LDA run on TaPF [P3m1], -1% uniaxial strain along [1-100] finished: volume = 15 Å³/atom
PBEsol run on tetragonal Mn₃ZnF₈ [P4̄2m], under uniaxial strain of -1.2% in the [001] direction finished: volume = 11 Å³/atom
PBE run on diamond cubic Si [Fd3̄m] finished: volume = 20 Å³/atom; vs experimental value: volume = 20.02 Å³/atom (298 K, diffraction)
MACE-MPA-0 (machine-learned potential) run on monoclinic Li₃TaSe₂Te₂ [Cm] finished: volume = 34 Å³/atom
rSCAN run on trigonal InCuSnBi [P3m1] finished: volume = 25 Å³/atom
PET-OMAD-S (machine-learned potential) run on L12 LuAl₃ finished: volume = 18 Å³/atom
PET-OMat-S (machine-learned potential) run on tetragonal Zn₄S₂TeSe [P4̄m2] finished: volume = 23 Å³/atom
PET-OMat-S (machine-learned potential) run on CuAu-ordered InGaP₂, (001) in-plane biaxial strain of -2% finished: volume = 23 Å³/atom